Computed values

compound, space group, case, measured, theory, bulk modulus [GPa]
zinc-blende CdS, F-43m, -, "CdS (hexagonal, P63mc): bulk modulus = 61.4 GPa (single crystal, 293 K, Reuss value from single-crystal elastic constants)", PBEsol, 61
AgCu₂Sb, P6̄m2, -, -, PET-OMat-S (machine-learned potential), 86
MgTiSe₃, R3̄, -, -, PBEsol, 64
B₃P₂N, Imm2, -, -, PBEsol, 207
IrRhAl₂, P3m1, -, -, r2SCAN, 176
VMoN₂, Pmm2, -, -, PBEsol, 368
wurtzite HgSe, P6₃mc, -, "HgSe (zincblende, F-43m): bulk modulus = 51.7 GPa", PBEsol, 51
Sc₃In, Pm3̄m, -, -, PET-OMAD-S (machine-learned potential), 59
Ga₂BP₃, P3m1, -, -, PET-MAD-S 1.6 (machine-learned potential), 100
Hf₂TaC₂N, P3m1, -, -, r2SCAN, 277
half-Heusler TiNiSi, -, -, -, PBEsol, 170
ordered Sc₀.₅In₀.₅N, R3m, +1.5% [112̄0] uniaxial strain, -, PBEsol, 139
rock-salt SrS, -, +0.5% [001] uniaxial strain, unstrained SrS (Fm-3m): bulk modulus = 58 GPa (powder), PBEsol, 52
MgAgAs-type TiPtGe, -, P = 6 GPa, -, PET-OMAD-S (machine-learned potential), 191
B₂NP, P4̄m2, +1.5% [001] uniaxial strain, -, PBEsol, 223
ZnGeN₂, R3m, -, -, PBEsol, 164
delafossite CuAlO₂, R3̄m, -, bulk modulus = 200 GPa (high-pressure X-ray diffraction), PBEsol+D3, 186
Ti₂VCN₂, P3m1, -, -, PBEsol, 303
CaC₂, I4/mmm, -, "bulk modulus = 62 GPa (CaC2-I, tetragonal, powder, in situ high-pressure XRD)", MACE-MPA-0 (machine-learned potential), 65
WGeV, I4mm, -, -, SevenNet-l3i5 (machine-learned potential), 172
Ba₂SeO, P4/mmm, -, -, PBEsol, 49
zinc-blende BeTe, -, -0.5% [111] uniaxial strain, unstrained BeTe (F-43m): bulk modulus = 66.8 GPa, PBEsol, 62
LiBSnO₄, I4̄, -, -, PET-OMat-S (machine-learned potential), 77
LiGaAl, P6₃/mmc, -, -, PET-OMAD-S (machine-learned potential), 53